Calculated properties

crystal & symmetry & case & observed & theory & remark & result \\
\hline
gallium aluminum nitride (GaAl$_{5}$N$_{6}$) & P31m & - & - & DFT (PBE) & - & transverse wave speed c$_{T}$ in a polycrystalline solid 5.662 km s⁻¹; θ$_{D}$ from the mean sound velocity 845.5 K \\
scheelite-type KRuO$_{4}$ & - & +1.5% biaxial strain in the (110) plane & unstrained KRuO4 (I41/a): a = 5.609, c = 12.991 Å (diffraction), density 3.32 g/cm³ & DFT (PBEsol) & - & c lattice constant 12.77 Å; volumetric mass density 3.341 g/cm^3; average distance from each atom to its closest neighbor 1.906 Å; min. Ru–1NN distance 1.730 Å; longest Ru–neighbour distance in the first coordination sphere 1.730 Å; out-of-plane strain ε$_{⊥}$ for the (110) orientation -1.113 % \\
BAs & P63/mmc & +3% biaxial strain in the (0001) plane, other dimensions held & - & r2SCAN+rVV10 & - & strain energy E$_{s}$ 43.41 meV per atom; mean biaxial stress (tension positive) 11.70 GPa \\
Sr2HfMnO6 & P4/mmm & - & - & DFT (r2SCAN) & not the ground state; doubtful & DOS within ~0.2 eV of E$_{F}$ 0.086 states/eV per atom; spin polarization around the Fermi energy -14.39 % \\
ordered Ga$_{0.5}$Al$_{0.5}$P$_{0.5}$Sb$_{0.5}$ & Pmm2 & - & - & r2SCAN+D3(BJ) & - & electron effective mass m* 0.17 mₑ \\
rocksalt NbC & - & - & volume 11.16 Å³/atom (diffraction) & SCAN & - & volume 11.2 Å³/atom \\
tin magnesium selenide (SnMgSe$_{2}$) & P4mm & at 3 GPa & - & r2SCAN+rVV10 & - & DOS within ~0.2 eV of E$_{F}$ 0.131 states/eV per atom \\
CoAgAl2 & P4/mmm & -2.4% biaxial strain in the (001) plane & - & DFT-LDA & - & magnetic moment 0.00 μ_B/atom \\
ordered Mg$_{0.6}$Zn$_{0.4}$O & C2/m & +1.5% uniaxial strain along [001] & - & rigid-ion Morse (force field) & - & volume 9.4 Å³/atom \\
Ni2Co3Al3 & P4mm & - & - & DFT (PBE) & - & DOS within ~0.2 eV of E$_{F}$ 0.915 states/eV per atom; spin polarization around the Fermi energy -48.89 %; maximum spin magnetic moment on a single atom 1.195 Bohr magnetons \\
Mn3CoNi2P3 & Amm2 & - & - & DFT (PBE) & - & volume 11.5 Å³/atom \\
Na2YS2F & Cmmm & - & - & DFT (PBEsol) & - & electron effective mass m* 0.40 mₑ \\
WCrGe$_{2}$Si$_{2}$ & Amm2 & -1% biaxial strain in the (100) plane & - & DFT-LDA & - & calculated VBM–CBM gap 0.00 eV \\
Sr-Co compound SrCo$_{2}$ & Fd-3m & - & - & PET-OMat-S (machine-learned potential) & - & heat of formation 0.38 eV per atom \\
AuCoAs2 & P-3m1 & +3% biaxial strain in the (10-10) plane & - & LAK & - & volume 18.0 Å³/atom \\
sodium niobium oxide (NaNbO$_{3}$) & R3m & -0.75% biaxial strain in the (0001) plane & unstrained NaNbO3 (lueshite, Pbcm): density 4.44 g/cm³ & DFT (PBE) & - & lattice parameter along the a axis 5.589 Å; c lattice constant 7.013 Å; volumetric mass density 4.303 g/cm^3; longest O–neighbour distance in the first coordination sphere 2.113 Å; out-of-plane strain ε$_{⊥}$ for the (0001) orientation 0.630 % \\
ordered Hf$_{0.5}$Zr$_{0.25}$Ti$_{0.25}$O$_{2}$ & P2 & -0.8% uniaxial strain along [001] & - & DFT (PBE) & - & volume 13.6 Å³/atom \\
Co-Cu-Al compound CoCu$_{3}$Al$_{3}$ & R3m & - & - & EAM (force field) & doubtful: it relaxed to a cell whose proportions differ from the given one's by over 8% & volume 13.9 Å³/atom \\
ordered Hf$_{0.5}$Zr$_{0.5}$C & R-3m & +3% shear strain between [1-100] and [0001] & - & revPBE & - & DOS within ~0.2 eV of E$_{F}$ 0.146 states/eV per atom \\
zircon-type BNbO$_{4}$ & - & - & - & DFT (PBEsol) & without LO-TO splitting & highest phonon wavenumber at q = 0 (without LO–TO splitting) 972 cm⁻¹ \\
yttrium lutetium oxide (YLuO$_{3}$) & P3m1 & +3.6% biaxial strain in the (0001) plane & - & revTPSS & - & volume 13.3 Å³/atom \\
potassium lanthanum zirconium oxide (KLaZr$_{2}$O$_{6}$) & I-42m & +4.5% biaxial strain in the (100) plane & - & DFT (PBEsol) & - & volume 14.3 Å³/atom \\
ordered InAl$_{0.5}$Ga$_{0.5}$Se$_{3}$ & P1 & on the lattice of In2AlGaS6 & - & DFT (PBE) & - & direction-averaged hole mass m$_{h}$ (harmonic mean) 0.301 mₑ \\
W2Sn2SeTe7 & P3m1 & - & - & rev-vdW-DF2 & - & volumetric mass density 8.123 g/cm^3; average distance from each atom to its closest neighbor 2.930 Å; lattice parameter along the a axis 3.516 Å; c lattice constant 30.12 Å; average nearest-neighbor distance at the 6-coordinate Sn site 3.181 Å \\
GeO2 & C2221 & - & GeO2 (P42/mnm): volume 9.26 Å³/atom (diffraction) & DFT (PBEsol) & - & volume 16.3 Å³/atom \\
rubidium iron zirconium oxide (RbFeZr$_{2}$O$_{6}$) & Amm2 & - & - & DFT (PBEsol) & not the ground state & heat of formation -2.41 eV per atom \\
magnesium cobalt oxide (MgCo$_{2}$O$_{3}$) & Imm2 & - & - & DFT-LDA & not the ground state & maximum spin magnetic moment on a single atom 2.444 Bohr magnetons \\
ordered AlTe$_{0.5}$Se$_{0.25}$S$_{0.25}$ & P3m1 & +1.6% biaxial strain in the (0001) plane & - & r2SCAN+D3(BJ) & - & calculated VBM–CBM gap 1.12 eV \\
tantalum zirconium telluride (TaZrTe$_{4}$) & P2/m & - & - & PW91 & - & DOS within ~0.2 eV of E$_{F}$ 0.539 states/eV per atom \\
Hf$_{2}$S$_{3}$O & P2$_{1}$ & -2.4% biaxial strain in the (100) plane & - & DFT (PBE) & - & lattice parameter along the a axis 6.004 Å; cell length b 5.839 Å; c lattice constant 6.442 Å; volumetric mass density 6.933 g/cm^3; average distance from each atom to its closest neighbor 2.290 Å; min. O–1NN distance 2.097 Å \\
rocksalt HfN & Fm-3m & - & - & PET-OMAD-S (machine-learned potential) & - & relative energy vs. the P63/mmc polymorph -28.30 meV per atom \\
Li2TaNbO6 & Amm2 & - & - & DFT (PBEsol) & - & heat of formation -2.55 eV per atom \\